r2SCAN+D3(BJ) run on MgZnO2 (P-6m2), -2.25% biaxial strain in the (10-10) plane finished: volume per atom = 11 Å^3/atom
PET-OMat-S (machine-learned potential) run on NbO8Ti2W (Pm), under biaxial strain of -1% in the (001) plane finished: energy relative to the unstrained structure = 1.736 meV atom⁻¹, mean in-plane normal stress in the tension-positive convention = -2.295 GPa
r2SCAN meta-GGA run on AgAlO2 (R3m), at 3 GPa finished: hole effective mass mh* harmonically averaged over directions = 1.361 m_e
PBE+D3 run on cubic BaF2 (Fm-3m), uniaxial [111] strain of +1.6% finished: volume per atom = 20 Å^3/atom; vs experiment: unstrained BaF2 (Fm-3m): volume 19.86 Å³/atom (diffraction)
revTPSS run on rock-salt PbSe (Fm-3m), +2% biaxial strain in the (001) plane, other dimensions held (remark: without LO-TO splitting) finished: highest-frequency Γ mode without LO–TO splitting = 56 cm⁻¹; vs experiment: unstrained PbSe (NaCl type, Fm-3m): zone-centre TO phonon 44 cm⁻¹ (77 K)
WC run on hcp Na finished: electronic DOS in a window of about ±0.2 eV centered on the Fermi energy = 0.466 states/eV per atom, ⟨vF⟩ = 10.23 10⁵ m/s
DFT (PBEsol) run on LaO3Y (P3m1) finished: static dielectric constant = 22; vs experiment: LaO3Y (Pnma): static permittivity 29 (film, La2O3 and Y2O3 combined 1:1)
DFT-LDA run on Al2Ga2InN6Y (Cm) finished: theoretical minimum direct band gap = 1.800 eV
Tersoff (force field) run on GeSi3 (R3m), under biaxial strain of -2% in the (0001) plane finished: volume per atom = 20 Å^3/atom
DFT (PBEsol) run on Ba2HfO6Zr (Fm-3m) finished: ΔEf = -3.5 eV per atom
optB88-vdW run on Re2S3Se (P3m1) finished: bulk modulus = 42 GPa
DFT (PBEsol) run on Si4Ti3Zr (Pmmm) finished: ΔEf = -0.6 eV per atom